According to GLLB-SC, orthorhombic HfZrO₄ [Pmmn] (+2% biaxial strain in the (001) plane, other dimensions held) has an electron effective mass m* of 1.14 mₑ.

According to GW (G0W0 from PBE), CuAu-ordered Ga2PAs [P-4m2] (on the lattice of Al2PAs) has a theoretical bandgap of 1.55 eV. In experiments on unstrained Ga2PAs (alloy, F-43m), the band gap is 2.0 eV (300 K).

According to SCAN, orthorhombic TiSi [Cmmm] (-4.5% biaxial strain in the (001) plane) has a DOS within ~0.2 eV of EF of 0.455 states/eV per atom.

According to PET-OMat-S (machine-learned potential), monoclinic La₂LuScO₆ [Pm] has a V/N of 16.7 Å³/atom.

According to PET-OMAD-S (machine-learned potential), tetragonal Mg₂GeSiN₄ [I-4] (at 5 GPa) has a V/N of 10.9 Å³/atom.

At the MACE-MPA-0 (machine-learned potential) level, rhombohedral Sc [R-3m] shows a ΔE vs. HCP of 19.66 meV/atom.

At the DFT (PBEsol) level, orthorhombic Th₂ZnN₃ [Immm] shows a formation energy of -1.33 eV/atom.

According to DFT (PBEsol), PdIn [Pm-3m] has a cell length a of 3.249 Å, a ρ of 10.71 g cm⁻³, an avg. NN distance rNN of 2.814 Å, a shortest center-to-vertex distance in the Pd coordination polyhedron of 2.814 Å and a maximum first-shell bond length around palladium of 2.814 Å. Experimentally, PdIn (Pm-3m) has a = 3.246 Å (CsCl type).